{"compound": "Nb4TaW4", "space_group": "I4/mmm", "method": "r2SCAN meta-GGA", "heat of formation [eV per atom]": -0.04}
{"compound": "Cu11Y3", "space_group": "Immm", "method": "r2SCAN+rVV10", "heat of formation [eV per atom]": -0.17}
{"compound": "CaLiSi2", "space_group": "Pnma", "method": "r2SCAN meta-GGA", "heat of formation [eV per atom]": -0.45}
{"compound": "C54MoTi26Zr27", "space_group": "P-1", "method": "r2SCAN meta-GGA", "heat of formation [eV per atom]": -0.92}
{"compound": "IrLaO3", "space_group": "Pnma", "method": "r2SCANh", "heat of formation [eV per atom]": -2.28}
{"compound": "BeLa12Ni23Rh36", "space_group": "P-6m2", "method": "GGA-PBEsol", "heat of formation [eV per atom]": -0.34}
{"compound": "HfTi5N5", "space_group": "C2/m", "method": "DFT-LDA", "heat of formation [eV per atom]": -2.00}
{"compound": "O8Sr6U", "space_group": "Fm-3m", "method": "r2SCAN meta-GGA", "heat of formation [eV per atom]": -3.08}
{"compound": "I2La2Sb", "space_group": "R-3m", "method": "r2SCAN+rVV10", "heat of formation [eV per atom]": -1.65}
{"compound": "NbTe3", "space_group": "P21/m", "method": "vdW-DF-cx", "heat of formation [eV per atom]": -0.33}
{"compound": "Cu2MgSe3SiTe", "space_group": "Pmn21", "method": "r2SCAN+rVV10", "heat of formation [eV per atom]": -0.54}
{"compound": "Al4NiO8Zn", "space_group": "R3m", "method": "r2SCAN meta-GGA", "heat of formation [eV per atom]": -2.78}
{"compound": "C3GaTi2Zr2", "space_group": "P63/mmc", "method": "r2SCAN meta-GGA", "heat of formation [eV per atom]": -0.90}
{"compound": "Ti6PtZn", "space_group": "Pm-3", "method": "r2SCAN meta-GGA", "heat of formation [eV per atom]": -0.40}
{"compound": "L12 TiZn3", "space_group": "Pm-3m", "system": "no spin", "method": "r2SCAN meta-GGA", "heat of formation [eV per atom]": -0.22}
{"compound": "CaZn3", "space_group": "Cmcm", "method": "r2SCAN meta-GGA", "heat of formation [eV per atom]": -0.27}
{"compound": "AgInTe2", "space_group": "I-42d", "system": "no spin", "method": "HSE06 hybrid DFT", "heat of formation [eV per atom]": -0.42, "experiment": "AgInTe2 (I-42d): formation enthalpy = -115.1 kJ/mol (powder, 298 K, solid-state EMF at 420-489 K)"}
{"compound": "CdSe (cadmium selenide)", "space_group": "P4/nmm", "method": "r2SCAN+rVV10", "heat of formation [eV per atom]": -0.58, "experiment": "CdSe (α (hexagonal), P63mc): formation enthalpy = -136 kJ/mol (298 K)"}
{"compound": "SbTe16Se7O56", "space_group": "Cm", "method": "HSE06+D3", "heat of formation [eV per atom]": -0.82}
{"compound": "Au2F8Pb", "space_group": "I422", "method": "r2SCAN meta-GGA", "heat of formation [eV per atom]": -1.62}
{"compound": "CuSeTh", "space_group": "P4/nmm", "method": "r2SCAN meta-GGA", "heat of formation [eV per atom]": -0.93}
{"compound": "higher manganese silicide Mn4Si7", "method": "r2SCAN meta-GGA", "heat of formation [eV per atom]": -0.24, "experiment": "formation enthalpy = -0.2907 eV/atom (298 K)"}
{"compound": "TbPt2Sn", "space_group": "P63/mmc", "method": "r2SCAN meta-GGA", "heat of formation [eV per atom]": -1.09}
{"compound": "Ta2B", "space_group": "P-3m1", "system": "no spin", "method": "r2SCAN meta-GGA", "heat of formation [eV per atom]": -0.43}